| Crystal | Space group | System | Method | Remark | Result | observed |
|---|---|---|---|---|---|---|
| NaLi3Mg(CO3)3 | No. 6 | - | HSE06 | - | computed bandgap energy 6.7 eV | - |
| NaB2F7 | No. 4 | - | r2SCAN | - | compression modulus 7 GPa | - |
| Ba2InBS5 | No. 26 | - | r2SCAN | - | formation energy from the elements -1.5 eV/atom | - |
| La2GeBr2 | No. 166 | - | vdW-DF-cx | - | density 5.13 g/cm^3 | - |
| Mn4Ta2O9 (manganese tantalum oxide) | No. 165 | - | r2SCAN | - | formation energy from the elements -2.5 eV/atom | - |
| Na2HgF4 (sodium mercury fluoride) | No. 55 | - | r2SCAN | - | average volume per atom 14 Å3/atom | - |
| double perovskite NiMnIn2O6 | - | - | r²SCAN+U | - | modulus of rigidity (G) 87 GPa; E-modulus 227 GPa | - |
| CsFeTaTe4 (cesium iron tantalum telluride) | No. 82 | double counting: following, kelvin: 600 | PBEsol+DMFT at 600 K, paramagnetic | - | paramagnetic DFT+DMFT gap 0.9 eV; max. long-lived local moment m_z (DMFT, PM phase) 3.8 μB; largest DMFT instantaneous on-site magnetic moment (z component) 3.86 μB | - |
| SrSnS2 | Pc | - | vdW-DF-cx | - | density 4.30 g/cm^3 | - |
| K2V4F13 | I4/mmm | - | r2SCAN | - | magnetization M 0.0 Bohr magnetons per atom | - |
| Ag2Ta4O11 (silver tantalum oxide) | No. 155 | - | r2SCAN | - | formation energy from the elements -2.6 eV/atom | - |
| CrOsO4 (chromium osmium oxide) | No. 14 | - | r²SCAN+U | - | formation energy from the elements -1.7 eV/atom | - |
| Zr2N2Te | No. 139 | compare: structure | RPBE against the same structure | - | ΔE (RPBE) relative to the lower-lying structure in the trial report 66 meV/atom | - |
| Ti2NbRu intermetallic | No. 123 | - | r2SCAN | - | density 7.54 g/cm^3; energy relative to the most stable decomposition products 37 meV/atom; cohesive energy (E_coh) 5.90 eV/atom; D(E_F) 0.81 per eV per atom | - |
| TlOsF6 (thallium osmium fluoride) | No. 148 | - | r2SCAN | - | maximum on-site magnetic moment 1.41 μB; saturation magnetization 0.00 T; min(E_non-FM) − E_FM -1 meV per magnetic atom | - |
| Na3AuS2 (sodium gold sulfide) | No. 72 | - | r2SCAN | - | formation energy from the elements -1.1 eV/atom | - |
| Pd2AgSn intermetallic | No. 225 | pair: Ag Pd | a learned potential, in random cells that it relaxed and DFT didn't | - | E_ord (MLIP energies, cells relaxed with the MLIP and not DFT) 75 meV/atom | - |
| Li3Pd2Ag4Al3 | I4/mmm | - | r2SCAN | - | density 6.96 g/cm^3; cohesive energy (E_coh) 3.35 eV/atom; D(E_F) 0.27 per eV per atom | - |
| ordered PbGe0.5Si0.5O3 | No. 11 | - | r2SCAN | - | magnetization M 0.0 Bohr magnetons per atom | - |
| potassium lutetium sulfide (KLuS2) | No. 166 | - | PBE | - | average volume per atom 25 Å3/atom | volume 24.61 Å³/atom (301 K, diffraction) |
| MgAl2O3(TeO3) | No. 148 | - | r²SCAN+rVV10 | - | density 4.41 g/cm^3; energy relative to the most stable decomposition products 117 meV/atom; cohesive energy (E_coh) 5.44 eV/atom | - |
| Cs5Na4Ce3F18 | P21 | - | r²SCAN+U | the magnetic order is undecided | magnetization M 0.1 Bohr magnetons per atom | - |
| KCuTi2Se4 (potassium copper titanium selenide) | No. 166 | - | r2SCAN | - | computed bandgap energy 0.0 eV | - |
| Li11Mn2Rh7O20 (lithium manganese rhodium oxide) | No. 2 | - | r²SCAN+U | - | average volume per atom 9 Å3/atom | - |
| CsSi2O3N | No. 24 | - | r²SCAN+rVV10 | - | formation energy from the elements -2.5 eV/atom | - |
| MnIrAs (manganese iridium arsenide) | No. 62 | - | r2SCAN | - | computed bandgap energy 0.0 eV | - |
| Li2LaCu intermetallic | No. 216 | - | PBEsol | - | magnetization M 0.0 Bohr magnetons per atom | - |
| thallium monosulfide (TlS) | No. 194 | - | r²SCAN+rVV10 | - | density 7.09 g/cm^3; energy relative to the most stable decomposition products 59 meV/atom; cohesive energy (E_coh) 2.99 eV/atom | TlS (tetragonal, I4/mcm): density 7.61 g/cm³ |
| LiBe2AlTe4 | I-42m | - | r²SCAN+rVV10 | - | average volume per atom 26 Å3/atom | - |
| Y12Ni5Ga2 intermetallic | No. 44 | - | r2SCAN | - | density 5.38 g/cm^3; energy relative to the most stable decomposition products 33 meV/atom; cohesive energy (E_coh) 4.47 eV/atom; D(E_F) 0.65 per eV per atom | - |
| U2TaC2 (uranium tantalum carbide) | No. 12 | NSP calculation | r2SCAN | - | formation energy from the elements -0.4 eV/atom | - |
| monoclinic lithium metatitanate | - | (101) surface plane | r2SCAN | - | surface formation energy 0.9 J/m^2 | - |